DFT results

Task: estimate the r²SCAN result for ZrAl (P4/mmm) (-1.6% uniaxial strain along [001]).
Answer: theoretical energy band gap 0.00 eV
Experimentally, unstrained ZrAl (Cmcm) has a band gap of 0 eV (metallic, no gap).

Task: estimate the HSE06@PBE result for HgMg3S3Se (#156).
Answer: theoretical energy band gap 2.27 eV

Task: estimate the PBEsol+D3(BJ) result for Sb2SeTe2 (#12).
Answer: theoretical energy band gap 0.00 eV
Experimentally, Sb2SeTe2 (R-3m) has a band gap of 0.34 eV (296 K, optical transmission).

Q: What does GGA-PBEsol give for Ru2FeNi intermetallic (#12) (biaxially strained by +2.4% in the (001) plane, cell otherwise fixed)?
A: The magnetic moment is 0.57 Bohr magnetons per atom.

Q: What does PBE0 give for Bi3SbS6 (#160)?
A: The theoretical energy band gap is 1.50 eV.

Q: What does GGA-PBE give for Sn3SO6 (Cmcm) (at 2 GPa) (remark: doubtful)?
A: The m_h* (harmonic average over directions) is 4.348 m0.

Q: What does GGA-PBEsol give for W2MoO9 (Cmmm) (+3% biaxial strain in the (001) plane) (remark: doubtful: the gap is so narrow that the bands may be inverted)?
A: The m_h* (harmonic average over directions) is 1.915 m0.

Q: What does GGA-PBEsol give for wurtzite SiGe (P63mc)?
A: The lowest ω_opt(Γ) (< 0 if imaginary) is 68.30 cm⁻¹.

Task: estimate the GGA-PBEsol result for Sr2Ca2As2O (Cmm2) (-1% biaxial strain in the (100) plane).
Answer: m_h* (harmonic average over directions) 0.471 m0, E_strain 1.891 meV/atom and avg. in-plane stress (+ = tension) -1.190 GPa

Q: What does PET-OMat-S (machine-learned potential) give for ZrSiC2 (#156)?
A: The G_H is 47.34 GPa, the Young's modulus (Voigt–Reuss–Hill average) is 128.9 GPa, the elastic constant C11 is 273.3 GPa, the elastic constant C12 is 86.75 GPa, the elastic constant C13 is 86.44 GPa and the elastic constant C33 is 330.6 GPa.

Task: estimate the PBE+D3(BJ) result for a sheet of GaS.
Answer: valence band maximum below the vacuum level 6.31 eV

Q: What does GW (G0W0@PBE) give for InGaS2 (P-6m2)?
A: The theoretical energy band gap is 1.78 eV.